We ran DFT (PBEsol) on LuTaO4 (space group P21) (remark: without LO-TO splitting) and found that its top optical phonon is 788 cm-1. When Zn2SSe (space group R3m) is calculated with DFT (r2SCAN) (remark: without LO-TO splitting), the top optical phonon is 333 cm-1. When hexagonal H<sub>2</sub>CdO<sub>2</sub> (-1% [0001] uniaxial strain) is calculated with DFT-LDA (remark: without LO-TO splitting), the top optical phonon is 3543 cm-1. Experimentally, unstrained H2CdO2 (P-3m1) has a highest zone-centre phonon of 3607 cm⁻¹ (powder, infrared absorption). We ran PBE+D3(BJ) on BiAuAsI (space group #160) (remark: without LO-TO splitting) and found that its top optical phonon is 257 cm-1. We ran DFT (r2SCAN) on DyTh (space group #221) (remark: not the ground state; without LO-TO splitting) and found that its top optical phonon is 105 cm-1. We ran PBE+D3(BJ) on monoclinic AlCl3 (aluminium chloride) (space group C2/m, No. 12) (+2.4% biaxial strain in the (001) plane, other dimensions held) (remark: without LO-TO splitting) and found that its top optical phonon is 426 cm-1. We ran DFT (PBEsol) on Ti<sub>2</sub>PbSrO<sub>6</sub> (space group #25) ((100) plane strained biaxially by +0.8%) (remark: without LO-TO splitting) and found that its top optical phonon is 694 cm-1. We ran DFT (PBE) on AlInNSb (space group #156) (-2% [0001] uniaxial strain) (remark: without LO-TO splitting) and found that its top optical phonon is 659 cm-1.